Formula, Space group, System, Functional, Remark, Result, experiment
AlSnN2Br, I-4m2, -, PET-OMAD-S (machine-learned potential), -, K0 118 GPa, -
Mg4SeTe3, P-4m2, "P at the Se position, site fraction 1/4", r2SCAN meta-GGA, -, a-axis lattice constant 4.518 angstrom; lattice constant c 12.37 angstrom; average distance from the dopant site to its 4 nearest neighbors 2.577 angstrom; change in average atomic volume -0.306 %, -
rock-salt zirconium(III) nitride, -, -, GGA-PBEsol, -, cell volume per atom 11.8 Å3/atom, volume 11.99 Å³/atom (diffraction)
Cu2O, Pn-3m, "(111) surface, 9.9 Å film", DFT-LDA, doubtful: it includes the strain energy of another functional's geometry, surface energy 1.15 J/m², -